Ta3NbW2Co2 [Pmm2, no. 25]
functional: r2SCAN+rVV10
remark: doubtful: a missing or small moment may come from starting with too little spin, or none
volume: 15 Å3/atom

Sn2S3 [R-3m, no. 166]
functional: rVV10
volume: 25 Å3/atom
measured: Sn2S3 (Pnma): volume 23.34 Å³/atom (diffraction)

CuAg3Cd2Ge2S2Te6 [P1, no. 1], under 2 GPa pressure
functional: r²SCAN
volume: 28 Å3/atom

NaYPo2 [R-3m, no. 166]
functional: TM
volume: 33 Å3/atom

MoSiGe [P3212]
functional: r²SCAN
volume: 14 Å3/atom

MgVPO6 [Cm, no. 8]
functional: LDA+U
volume: 11 Å3/atom

VNi6Si [P4/mmm, no. 123], -0.8% strain applied along the [100] axis
functional: GGA-PBEsol
volume: 11 Å3/atom

CrRh3 [Pm-3m, no. 221], +2.4% strain applied along the [111] axis
functional: SevenNet-0 (machine-learned potential)
volume: 14 Å3/atom

Cs2PdF3Br [Amm2, no. 38]
functional: SevenNet-0+D3(BJ) (machine-learned potential)
volume: 27 Å3/atom

Mg2TaPt4Si3 [P-4m2]
functional: HSE
volume: 17 Å3/atom

Pb2Mo2NO5 [P4/mmm]
functional: vdW-DF3-opt1
volume: 13 Å3/atom

HgZr2Mo [P4/mmm, no. 123]
functional: TM
volume: 20 Å3/atom

Au7Li [I4/mmm, no. 139]
functional: HISS
volume: 17 Å3/atom

CsKInBi [R3m, no. 160]
functional: MACE-MPA-0+D3(BJ) (machine-learned potential)
volume: 44 Å3/atom

KRbCd2Ir2Cl12 [C2, no. 5]
functional: GGA-PBEsol
volume: 28 Å3/atom

SnPSe [Pnna, no. 52], (001) in-plane biaxial strain of -1%
functional: r2SCAN+rVV10
volume: 27 Å3/atom

C10H2F4O2S [P-1, no. 2], under 4 GPa pressure
functional: HSE06+D3(BJ)
volume: 10 Å3/atom
measured: C10H2F4O2S (P-1) at ambient pressure: volume 11.88 Å³/atom (120 K, diffraction)

Ta3Mo5 [Imm2], +2% biaxial strain in the (100) plane
functional: r²SCAN
volume: 17 Å3/atom

HfSn3S6Te2 [P3m1]
functional: rev-vdW-DF2
volume: 25 Å3/atom

β-TeO2 [Pbca]
functional: PET-OMat-S+D3(BJ) (machine-learned potential)
volume: 15 Å3/atom
measured: volume 15.36 Å³/atom (diffraction)

LaRuIrAsP [C222]
functional: HISS
volume: 18 Å3/atom

FeCoPt4Ni4 [P4mm, no. 99]
functional: HSE
volume: 13 Å3/atom

Hf6RhPb2 [P-62m]
functional: GGA-PBEsol
volume: 21 Å3/atom

epsilon-Co [P4_132, no. 213], (110) in-plane biaxial strain of -1.5%
functional: r²SCAN
volume: 11 Å3/atom
measured: unstrained Co (Fm-3m): volume 11.17 Å³/atom (diffraction)

Pb4SSeTe2 [P4/mmm, no. 123]
functional: SevenNet-l3i5 (machine-learned potential)
volume: 32 Å3/atom

Sb4GaN4As [I-4m2, no. 119]
functional: MS0
volume: 18 Å3/atom

Sr2MgGa2As4 [C2/m, no. 12]
functional: MACE-MPA-0 (machine-learned potential)
volume: 24 Å3/atom

Ga4P3Bi [I-42m, no. 121]
functional: GFN1-xTB (tight binding)
volume: 26 Å3/atom

Sr2AgAuBi2 [P-4m2], +2% uniaxial strain along [100]
functional: HSE
volume: 31 Å3/atom

rock-salt GaN [Fm-3m], +0.75% biaxial strain in the (110) plane
functional: LDA
volume: 9 Å3/atom
measured: unstrained GaN (P63mc): volume 11.52 Å³/atom (diffraction)

AlPO4 [P6422], -1% biaxial strain in the (0001) plane
functional: r²SCAN
volume: 14 Å3/atom
measured: unstrained AlPO4 (P3121): volume 12.89 Å³/atom (diffraction)

Al7N5As2 [R3m, no. 160]
functional: MACE-MPA-0 (machine-learned potential)
volume: 14 Å3/atom